First-principles data

DD-PBE0 predicts that Y3TaS7 (Cmcm) has a theoretical smallest direct gap of 1.532 eV.

M05 predicts that Ba2HfPtO6 (Fm-3m) has a theoretical smallest direct gap of 4.819 eV.

DD-RSH-CAM gives NaLi2AuI4 (I-42m) a theoretical smallest direct gap of 4.762 eV.

HSE06+D3(BJ) predicts that AgRhF4 (Cmmm) has a theoretical smallest direct gap of 2.997 eV.

r²SCANh predicts that LiScAuAl (F-43m) (on the lattice of LiScAuGa) has a theoretical smallest direct gap of 1.682 eV.

LDA gives K2Li2PbO4 (C2/m) a theoretical smallest direct gap of 1.914 eV.

LDA gives ordered BiOBr0.5I0.5 (P4mm) a theoretical smallest direct gap of 1.894 eV.

DD-r²SCANH predicts that BaTiN2 (I-42d) (P = 10 GPa) has a theoretical smallest direct gap of 3.098 eV.

AM05 predicts that ordered AlP0.25As0.25Sb0.5 (P-4m2) has a theoretical smallest direct gap of 0.661 eV.

HLE17 gives Mg3ZnO4 (Pmm2) (at 8 GPa) a theoretical smallest direct gap of 4.369 eV.

vdW-DF3-opt1 gives Ca3SnSe4 (P4/mmm) (P = 0.5 GPa) a theoretical smallest direct gap of 0.347 eV.

HISS gives CdInAlSe3Te (P1) (uniaxially strained by +3.6% along [100], zero transverse strain) a theoretical smallest direct gap of 2.445 eV.

In the lab, PbSnO3 (Fd-3m) shows a band gap of 2.8 eV (powder, UV-vis diffuse reflectance). PBEsol gives PbSnO3 (R-3) a theoretical smallest direct gap of 3.011 eV.

r²SCANh gives BaSrSbF (P4/nmm) a theoretical smallest direct gap of 1.739 eV.

r2SCAN predicts that CsAuS (Cmcm) has a theoretical smallest direct gap of 2.362 eV.

HSE06 gives OsGa3 (P42/mnm) (P = 3 GPa) a theoretical smallest direct gap of 1.492 eV.

PBE0 gives Ge2SiN4 (Imma) a theoretical smallest direct gap of 4.448 eV.

PBEsol gives K4HClBr2 (P2/m) (+2.25% biaxial strain in the (001) plane, other dimensions held) a theoretical smallest direct gap of 3.825 eV.

PBEsol predicts that NH4At (Imm2) (ε_biax = -2% in the (001) plane) has a theoretical smallest direct gap of 2.990 eV.

r2SCAN gives MgHgZn3Se5 (R3m) a theoretical smallest direct gap of 0.826 eV.

LDA predicts that TiAs2O6F2 (P-3) has a theoretical smallest direct gap of 3.272 eV.

TASK predicts that ordered Sn0.5Si0.5O2 (C2221) has a theoretical smallest direct gap of 5.020 eV.

LDA predicts that SnBiO2Cl (I4mm) has a theoretical smallest direct gap of 1.559 eV.

HSE06 predicts that LiZrRuP (F-43m) has a theoretical smallest direct gap of 2.528 eV.

PBEsol gives Sn3AsO4F3 (R3) a theoretical smallest direct gap of 3.411 eV.

Hartree-Fock predicts that NaScS2 (R-3m) (cell parameters taken from NaAlS2) has a theoretical smallest direct gap of 10.62 eV.

B1WC gives CaAgBiO4 (I-4) (remark: doubtful: it relaxed to a cell whose proportions differ from the given one's by over 8%) a theoretical smallest direct gap of 1.730 eV.

AM05 gives SrHN (Pnma) a theoretical smallest direct gap of 1.986 eV.

sX-LDA gives Ga2Si4O11 (P-1) a theoretical smallest direct gap of 5.272 eV.

HSE06 gives Rb2ThCl4IBr (Cm) a theoretical smallest direct gap of 5.514 eV.

DD-RSH-CAM gives KZrPO5 (C2/c) a theoretical smallest direct gap of 7.798 eV.

vdW-DF-cx gives ordered MgSe0.5Te0.5 (I-42d) (ε_biax = +2.4% in the (001) plane) a theoretical smallest direct gap of 2.354 eV.